DFT results

At the PBEsol level, PtNiSi2 (Pmn21) (at 6 GPa) shows a density of states within about 0.2 eV of the Fermi level of 0.267 states/eV per atom.
According to HSE06@PBE, monoclinic SnGe3Si2N8 (#6) has a calculated smallest direct gap of 3.718 eV.
According to optB88-vdW, trigonal TiSe2 (titanium diselenide) (#164) (in the unit cell of HfSe2) has an elastic constant C33 of 11.79 GPa, an elastic constant C44 of 7.26 GPa and a Poisson's ratio (Hill average) of 0.136. Measurements on unstrained TiSe2 (P-3m1) find a C33 of 39 GPa and a C44 of 14.3 GPa.
At the LAK level, hexagonal HfVN2 (#187) shows a density of states within about 0.2 eV of the Fermi level of 0.433 states/eV per atom.
At the SevenNet-0 (machine-learned potential) level, rhombohedral Mn2SnTiO6 (#146) shows a bulk modulus of 139 GPa.
At the PBE level, rhombohedral CuZnO2 (#160) shows a density of 5.572 g/cm³ and a mean distance to the nearest neighbour of 1.963 Å.
At the GW (G₀W₀@PBEsol) level, rutile GeO2 (P42/mnm) (+1.5% uniaxial strain along [001]) shows a calculated band gap of 3.46 eV. As measured, unstrained GeO2 (rutile, P42/mnm) has a band gap of 4.68 eV.
At the r²SCAN level, tetragonal In2AsSb (#115) shows a volume of 31.8 Å³/atom.
At the MACE-MPA-0 (machine-learned potential) level, tetragonal TaNbCo6 (#123) shows a lowest optical phonon at the zone centre (negative if imaginary) of 121.1 cm⁻¹.
At the PET-MAD-S 1.6 (machine-learned potential) level, tetragonal RuCo2Ni2Si10 (#107) (external pressure of 4 GPa) shows a volume of 12.8 Å³/atom.
At the PBEsol level, rhombohedral InAl3O6 (#146) (biaxially strained by +0.8% in the (0001) plane) shows a volume of 9.6 Å³/atom.
According to PBEsol, monoclinic MoCrSi2 (#4) (remark: doubtful) has a largest spin moment on one atom of 0.288 μB.
According to PBE, zinc-blende aluminum arsenide has an energy of formation of -0.49 eV/atom. Measurements on it find a formation enthalpy of -116.3 kJ/mol, or -0.6027 eV/atom (zincblende, 300 K).
According to PBE, Pt2NiGe2 (Amm2) (-0.5% uniaxial strain along [100]) has a lattice constant a of 7.464 Å, a lattice constant b of 3.487 Å, a lattice constant c of 11.96 Å, a density of 12.68 g/cm³, a mean distance to the nearest neighbour of 2.503 Å and a shortest distance from Ge to its first shell of neighbours of 2.453 Å.
According to PBEsol, InAlPAs (Cc) has a lattice constant a of 8.167 Å, a lattice constant b of 8.166 Å, a lattice constant c of 7.037 Å, a density of 4.288 g/cm³, a mean distance to the nearest neighbour of 2.438 Å and a β of the conventional cell of 125.2 °.
According to PBEsol, KPtS6I (P312) has a density of states within about 0.2 eV of the Fermi level of 1.057 states/eV per atom.
According to PBEsol, ScAlO3 (R3c) has a lattice constant a of 5.070 Å, a lattice constant c of 13.14 Å, a density of 4.085 g/cm³ and a mean distance to the nearest neighbour of 1.913 Å. Experimentally, ScAlO3 (perovskite, Pnma) has a density of 4.28 g/cm³.
According to SCAN, cubic perovskite magnesium metastannate has an energy of formation of -1.68 eV/atom.
At the PBEsol level, monoclinic Mg2SnGeN4 (#7) (+2% uniaxial deformation along [001]) shows a mean electron mass of 0.20 m_e.
At the r²SCAN+rVV10 level, trigonal ScInGeS (#156) shows a density of states within about 0.2 eV of the Fermi level of 0.178 states/eV per atom and a mean Fermi velocity of 2.730 10⁵ m/s.
According to PBEsol, rhombohedral Zr2CH (#166) has a density of states within about 0.2 eV of the Fermi level of 0.489 states/eV per atom and a mean Fermi velocity of 4.287 10⁵ m/s.
At the PBE level, SiMoN2 (P3m1) shows a volume of 10.6 Å³/atom.
According to PBEsol, orthorhombic HfSi (hafnium monosilicide) (#65) (remark: without LO-TO splitting) has a top optical phonon of 318 cm-1.
At the PBE level, AlCu (Pm-3m) shows a volume of 13.4 Å³/atom. When AlCu (C2/m) is measured, the volume is 14.03 Å³/atom (diffraction).